Computed values

SevenNet-l3i5 (machine-learned potential) run on Sc2Te3 (C2/c) finished: volume = 30.4 Å³ per atom [measured: Sc2Te3 (Fddd): volume = 29.41 Å³/atom (298 K, diffraction)]
GGA-PBEsol run on Pb4Sn3S7 (R3m) finished: elastic constant C33 = 86.61 GPa, elastic constant C44 = 52.03 GPa, Poisson's ratio (Hill average) = 0.265
r²SCAN run on Y4Zr3O12 (P-1) finished: mean electron mass = 1.59 electron masses
r²SCAN run on ordered ZrIn0.5Al0.5 (Pmmm), (110) slab, 7.5 Å thick film finished: density of states within about 0.2 eV of the Fermi level = 0.912 states/eV per atom
HSE run on Pt3Se4 (R-3m), Cl at the Se position (site 2 of 2), 1 out of 16 (remark: doubtful: it includes the strain energy of another functional's geometry) finished: substitution energy = 0.24 eV
r²SCAN run on RbMgSbBr6 (P312), Cl at the Br position, doped with 5.56% chlorine finished: computed widest gap near the Fermi level = 3.357 eV, computed gap between filled and empty levels = 3.357 eV
HSE run on Rb2Cu2ZrS4 (C2/m), (010) surface, 7.6 Å film finished: surface energy = 0.41 J/m²
r2SCAN+rVV10 run on RhCo2Pt (I-4m2), (100) slab, 7.4 Å thick film finished: density of states within about 0.2 eV of the Fermi level = 0.933 states/eV per atom, spin polarisation near the Fermi level = -50.03 %, largest spin moment on one atom = 2.203 μB
SevenNet-0 (machine-learned potential) run on Pt2NiCu9 (P-3m1) finished: shear modulus (Hill average) = 43.68 GPa, Young's modulus (Hill average) = 119.9 GPa, elastic constant C11 = 228.6 GPa, elastic constant C12 = 127.1 GPa, elastic constant C13 = 115.1 GPa, elastic constant C33 = 233.8 GPa
r²SCAN run on Y9AgPd5Cu3 (Cm), far pair finished: shortest distance between the two Ag atoms = 4.941 Å
SevenNet-0 (machine-learned potential) run on KLiCd3O4 (Cm) finished: bulk modulus = 60 GPa
GGA-PBEsol run on Sr3Fe2PbO9 (P-3m1) finished: net moment = 0.44 μB per atom
GGA-PBEsol run on corundum-type V2O3, (10-11) slab, 4.0 Å thick film (remark: doubtful) finished: work function = 4.26 eV [measured: V2O3 (R-3c): work function = 4.9 eV (average for clean surface)]
GGA-PBEsol run on Ni3AgAl4 (P4/mmm), Fe at the Ni position (site 1 of 2), 1 out of 12 finished: substitution energy = 0.51 eV
PET-OMat-S (machine-learned potential) run on Zr2CoZn (P4/mmm), Mg at the Zn position, 1 out of 8 finished: substitution energy = 0.97 eV
HSE run on Sr2RuRhGe2 (P-4m2), neutral Rh-on-Ge antisite, 24-atom cell finished: density of states within about 0.4 eV of the Fermi level = 0.350 states/eV per atom
r²SCAN run on Ti3MoPt (Cmcm), (001) slab, 4.4 Å thick film finished: surface energy = 2.19 J/m²
PBEsol+U run on La2Rh2Pd, (100) slab, thickness ≈ 9 Å, indices referred to the ordered cell, Lu substituted for the outermost La finished: density of states within about 0.2 eV of the Fermi level = 0.775 states/eV per atom
GGA-PBEsol run on Ti6GaN (R-3), (11-20) slab, 3.8 Å thick film finished: work function = 3.68 eV
PBEsol+DMFT run on RuFeRhGa (F-43m) finished: largest lasting moment of a d shell in the paramagnet = 2.811 μB, largest instantaneous moment of a d shell = 2.983 μB
r2SCAN+D3(BJ)-ATM run on NbMoRuC (P-6m2), (11-20) slab, 6.0 Å thick film finished: density of states within about 0.2 eV of the Fermi level = 0.703 states/eV per atom
optB88-vdW run on Ba2AuSn3 (Fmmm), Pd substituting for Au, 1 in 4 finished: substitution energy = 0.04 eV
OFR2 run on Rb2LiAs (Cmcm) (remark: doubtful) finished: hole mass (harmonic mean over directions) = 2.950 m_e
vdW-DF run on Tl2InTiCl6 (R-3) finished: net moment = 0.10 μB per atom
GGA-PBEsol run on Na5H4F (R-3m), neutral native Na interstitial, 30-atom supercell (remark: doubtful) finished: net spin moment of the cell = 0.125 μB, largest spin moment on one atom = 0.005 μB
r²SCAN run on ordered TaW1.5Mo1.5 (Pmm2), neutral W antisite on the Ta site (next to 4 Mo, 4 Ta and 6 W), 32-atom supercell finished: mean outward shift of the defect site's first shell of neighbours = -0.011 Å, largest shift of a host atom = 0.022 Å
PBEsol+DMFT run on CrFe4Ir (F-43m) finished: largest lasting moment of a d shell in the paramagnet = 3.554 μB, largest instantaneous moment of a d shell = 3.819 μB
vdW-DF2 run on ordered TlCl0.6Br0.4 (C2/m), (010) slab, 4.4 Å thick film finished: electron affinity = 2.68 eV
Stillinger-Weber (force field) run on Zn3Cd5S8 (Cm) finished: volume = 22.8 Å³ per atom
r²SCAN run on YH2Cl (P6/mmm) finished: mean electron mass = 0.64 electron masses
r2SCAN+D3(BJ) run on VSCl (C2/m), 2D slab, number of layers: 2 finished: largest spin moment on one atom = 1.833 μB
r²SCAN run on LaMnRhGe2 (I-4m2), neutral vacant Rh site, 30-atom supercell (remark: doubtful: the result may have an error that comes from the set-up or the analysis) finished: net spin moment of the cell = 0.239 μB